| Compound | Symmetry | Method | Remark | Heat of formation [eV per atom] | experiment |
|---|---|---|---|---|---|
| MgLi2PbS4 | I-42m, No. 121 | PBEsol+D3(BJ) | - | -1.02 | - |
| iodine(III) chloride (ICl3) | P-1, No. 2 | vdW-DF-cx | doubtful: it includes the strain energy of another functional's geometry | -0.45 | formation enthalpy = -89.5 kJ/mol (298 K) |
| Ca2ScMoO6 | C2/m, No. 12 | MS-PBEl | doubtful | -2.77 | - |
| ZrMo3Se2Te6 | P3m1, No. 156 | BEEF-vdW | - | -0.44 | - |
| NaAuS | P63/mmc | PET-MAD-S 1.6 (machine-learned potential) | - | -0.64 | - |
| C12H8AuN5O3 | C2, No. 5 | MACE-MPA-0 (machine-learned potential) | doubtful: it includes the strain energy of another functional's geometry | -0.07 | - |
| Sr2Pd2Al | Fdd2 | PET-OMat-S (machine-learned potential) | - | -0.67 | - |
| Cd3Zn2S3Te2 | I-4m2, No. 119 | DFT-HSE06 | doubtful: it includes the strain energy of another functional's geometry | -0.67 | - |
| Ba4YSbSe8 | Cmmm | MACE-MPA-0 (machine-learned potential) | - | -1.49 | - |
| Sc2In2Al3As7 | Cm | DFT-PBEsol | - | -0.43 | - |
| Hg2Zn3S4Se | I-4m2, No. 119 | PET-MAD-S 1.6 (machine-learned potential) | - | -0.66 | - |
| Ni2SiO4 | Fd-3m | TPSS | doubtful: it includes the strain energy of another functional's geometry | -1.34 | formation enthalpy = -1390 kJ/mol (powder, 298.15 K) |
| La2Cr2C3 | C2/m, No. 12 | DFT (LDA) | doubtful: it includes the strain energy of another functional's geometry | -0.19 | - |
| strontium hexafluoroplumbate(IV) (SrPbF6) | R-3, No. 148 | DFT-PBEsol | - | -2.72 | - |
| RuCo3Ni | R3m, No. 160 | DFT-r2SCAN | doubtful: it includes the strain energy of another functional's geometry | 0.12 | - |
| ReRuFeAl | F-43m, No. 216 | DFT-PBEsol | - | -0.10 | - |
| SiSb4Te7 | P-3m1, No. 164 | DFT-HSE06 | doubtful: it includes the strain energy of another functional's geometry | -0.06 | - |
| NbSeS | Pm, No. 6 | BEEF-vdW | doubtful: it includes the strain energy of another functional's geometry | -0.94 | - |
| La2MnRu3As4 | P-4m2, No. 115 | DFT-PBEsol | - | -0.67 | - |
| Ca2NiN2 | C2/m, No. 12 | MS0 | doubtful: it includes the strain energy of another functional's geometry | -0.57 | - |
| LuWO4 | Cmmm, No. 65 | DFT-r2SCAN | - | -2.82 | - |
| Ru3Al5 | C2/m | PET-OMat-S (machine-learned potential) | - | -0.55 | - |
| Ti10Zn8InGa | I4/mmm, No. 139 | DFT-r2SCAN | - | -0.25 | - |
| In5BAs6 | Pm, No. 6 | PET-OMAD-S (machine-learned potential) | - | -0.03 | - |